Computed values

Cl2I4Rb2Te [No. 139] was studied in r²SCAN, where its D_calc equals 3.99 g/cc, its formation energy ΔE_cp relative to the most competing phases equals 21 meV per atom and its atomization energy per atom equals 2.34 eV/atom. Within GGA-PBEsol, BiTeTh [No. 129] is found to have a λ × mean-squared phonon energy of 27 meV² and a logarithmically averaged phonon energy ħω_log of 9.2 meV. Within r2SCAN+D3, SbF3 [Pnma] is found to have a V/N of 15.6 Å³/atom. As measured, SbF3 (Ama2) has a volume of 16.76 Å³/atom (diffraction). Within r²SCAN, Au2In2Li3Na [No. 115] is found to have a V/N of 18.1 Å³/atom. ordered BaMg0.5Cd1.5 [No. 166] was studied in r2SCAN+rVV10, where its D_calc equals 5.81 g/cc, its atomization energy per atom equals 1.98 eV/atom and its electronic DOS g(E_F) equals 1.057 per eV per atom. Within r²SCAN, Ga2GeTe4 [No. 164] is found to have a calculated E_g of 0.37 eV. GeS2 [No. 62] was studied in r²SCAN, where its net magnetic moment μ equals 0.00 Bohr magnetons per atom. Within r2SCAN, for the best-conducting or the mean polarisation, Mg2AgGa [Fm-3m] is found to have an energy of the lowest-lying plasmon mode for the most conducting or the mean polarization of 11.88 eV. Within GGA-PBEsol, CuSi3Y2 [No. 44] is found to have a lowest principal resistivity ρ_min at 300 K (phonon scattering only) of 19.83 micro-ohm cm, a resistivity anisotropy ρ_max/ρ_min of 1.69, a Ziman resistivity ρ_e-ph at T = 77 K of 2.85 micro-ohm cm, a phonon-limited TCR at 300 K of 0.39 % per K, an electron mean free time in the Drude model at 300 K of 13.9 fs and a DFT-PBEsol intraband plasma frequency of 3.88 eV. AgGa [No. 62] was studied in r²SCAN, where its D_calc equals 8.45 g/cc, its formation energy ΔE_cp relative to the most competing phases equals 27 meV per atom, its atomization energy per atom equals 2.84 eV/atom and its electronic DOS g(E_F) equals 0.23 per eV per atom. ordered Hf0.5Ti0.5O2 [No. 115] was studied in r²SCAN, where its ΔH_f equals -3.43 eV/atom. Measurements on HfTiO4 (orthorhombic alpha-PbO2 type, disordered, Pbcn) find a formation enthalpy of -2034 kJ/mol (powder, 298 K, oxide-melt solution calorimetry with tabulated oxide enthalpies). ClGaSe [No. 58] was studied in HSE06+D3, where its ΔH_f equals -1.00 eV/atom. Within r2SCAN+rVV10, beta-Mg2P2O7 [C2/m] is found to have a lowest zone-centre optical mode frequency of 65 cm^-1 and a frequency of the highest optical mode at the Γ point (LO–TO splitting included) of 1249 cm^-1. Within r2SCAN+rVV10, ordered Ge0.5Si0.5Cl2 [No. 38] is found to have a calculated E_g of 2.20 eV. Within r²SCAN, FSr [No. 129] is found to have an intrinsic resistivity at 300 K of 7.4 micro-ohm cm. Within r²SCAN, F3Tc [No. 167] is found to have a V/N of 13.0 Å³/atom.